{"compound": "SnAuNi2", "space_group": "#139", "method": "PET-OMat-S (machine-learned potential)", "remark": "without LO-TO splitting", "top optical phonon [cm⁻¹]": 211}
{"compound": "CuRhV6", "space_group": "#200", "system": "neutral O at an interstitial site, 32-atom simulation cell", "method": "r2SCAN+D3(BJ)", "density of states within about 0.4 eV of the Fermi level [states/eV per atom]": 0.971}
{"compound": "magnesium heptaboride", "space_group": "#12", "method": "HSE06", "computed widest gap near the Fermi level [eV]": 2.160, "computed gap between filled and empty levels [eV]": 2.160, "experiment": "MgB7 (Imma): band gap 1.9 eV (single crystal, UV-vis spectroscopy)"}
{"compound": "lead tetroxide", "space_group": "#55", "system": "Ir at the Pb position (site 1 of 2), on 1 of 12 sublattice sites", "method": "r2SCAN+rVV10", "net spin moment of the cell [μB]": 1, "largest spin moment on one atom [μB]": 0.493}
{"compound": "Zr2SrBaO6(100) surface", "space_group": "#121", "system": "5.8 Å thin film", "method": "TPSS", "electron affinity [eV]": 1.17}
{"compound": "Mn2FeCo", "space_group": "I4/mmm", "system": "(100) surface, 6.9 Å film", "method": "HSE06", "remark": "doubtful: it includes the strain energy of another functional's geometry", "surface energy [J/m²]": 0.75}
{"compound": "Co3NiSi8", "space_group": "P4/mmm", "system": "As substituting for Si (next to 2 Co and 2 Ni), 1 in 32", "method": "r2SCAN", "density of states within about 0.4 eV of the Fermi level [states/eV per atom]": 0.248}
{"compound": "NbTaGd2O8", "space_group": "#3", "method": "r2SCAN", "largest spin moment on one atom [μB]": 6.752}